Calculated properties

[GGA-PBE] LaYCr2O6 in No. 146, pressure: 2.5 GPa: magnetic moment = 0.00 μB per atom
[HSE] gadolinium oxyselenide (Gd2O2Se) in No. 164, uniaxial strain ε = +1.5% along [0001]: magnetic moment = 2.80 μB per atom
[LDA (VWN)] Co2GeSi in P4/mmm, at 8 GPa: magnetic moment = 0.13 μB per atom
[GGA-PBE] MgMn6Sn6 in P6/mmm, spins ferromagnetic: magnetic moment = 1.09 μB per atom
[revPBE] manganese monoselenide (MnSe) in No. 194 (remark: not the ground state): magnetic moment = 2.33 μB per atom
[GGA-PBE] Nb2WMoO8 in C2/m: magnetic moment = 0.07 μB per atom
[TASK] spinel zinc thiochromite in No. 227, opposite spins on successive (001) layers: magnetic moment = 0.00 μB per atom; vs experiment: ZnCr2S4 (Fd-3m): saturation moment per atom 0.8571 μB (single crystal, in a saturating field, 1.5 K, pulsed-field magnetisation)
[r²SCAN] Rb2Fe2O3F2 in No. 12: magnetic moment = 0.00 μB per atom
[GGA-PBEsol] Hf3Co3GeSi2 in No. 189 (remark: doubtful): magnetic moment = 0.00 μB per atom
[r²SCAN] Ni3AsO4F3 in No. 146: magnetic moment = 0.00 μB per atom
[r²SCAN] HfMoV2O8 in No. 3: magnetic moment = 0.33 μB per atom
[GGA-PBE] MoMnCoAl in No. 215: magnetic moment = 0.23 μB per atom
[PBE+U] Na2Ca2V3O10 in I4/mmm: magnetic moment = 0.06 μB per atom
[HSE] CuMnO2 in No. 2, pressure: 10 GPa: magnetic moment = 0.00 μB per atom
[LDA (VWN)] FeCo2Pt in No. 25: magnetic moment = 1.53 μB per atom
[GGA-PBEsol] TaCrMoC3 in P3m1, +2% biaxial strain in the (0001) plane, other dimensions held: magnetic moment = 0.28 μB per atom
[AM05] RuCo in No. 6, (001)-plane biaxial strain: +1.5%: magnetic moment = 0.45 μB per atom
[GGA-PBE] Cr4PdC2P in No. 140: magnetic moment = 0.00 μB per atom
[GGA-PBE] CsTiTeSe in Pmm2: magnetic moment = 0.25 μB per atom
[GGA-PBEsol] ilmenite-type CoMnO3, uniaxial strain ε = -1.5% along [0001]: magnetic moment = 0.00 μB per atom; vs experiment: unstrained CoMnO3 (ilmenite, R-3): saturation moment per atom 0.144 μB (extrapolated to 0 K and infinite field)
[GGA-PBE] FeCo6Pt7 in No. 123, (001)-plane biaxial strain: -0.5%: magnetic moment = 1.22 μB per atom
[WC] O'3-sodium nickel dioxide in No. 12: magnetic moment = 0.25 μB per atom
[GGA-PBE] W7Co6B8 in P6/m: magnetic moment = 0.00 μB per atom
[GGA-PBE] NbW3CrN5 in No. 156: magnetic moment = 0.07 μB per atom
[r²SCAN+rVV10] VWN2Se2 in No. 123, (001)-plane biaxial strain: +1.5%: magnetic moment = 0.29 μB per atom
[GGA-PBE] Co9Ag in Amm2: magnetic moment = 1.48 μB per atom
[GGA-PBE] Pb2Ir2O5 in No. 123: magnetic moment = 0.17 μB per atom
[PBEsol+U] Na2MnCl4 in Pbam, spins alternating (010) planes: magnetic moment = 0.00 μB per atom
[BLYP] SrMn2As2 in P-3m1, +0.8% biaxial strain in the (0001) plane: magnetic moment = 0.00 μB per atom
[GGA-PBEsol] HfNb2TiO8 in Cmm2, -1.5% uniaxial strain along [001]: magnetic moment = 0.09 μB per atom
[LDA] Fe5Co4Ni in No. 123, in the unit cell of Fe5Co4Pt: magnetic moment = 2.06 μB per atom; vs experiment: unstrained Fe5Co4Ni (alloy, Im-3m): saturation moment per atom 2.126 μB (300 K, VSM saturation at room temperature)
[LDA] NiCoC2O6 in No. 148: magnetic moment = 0.50 μB per atom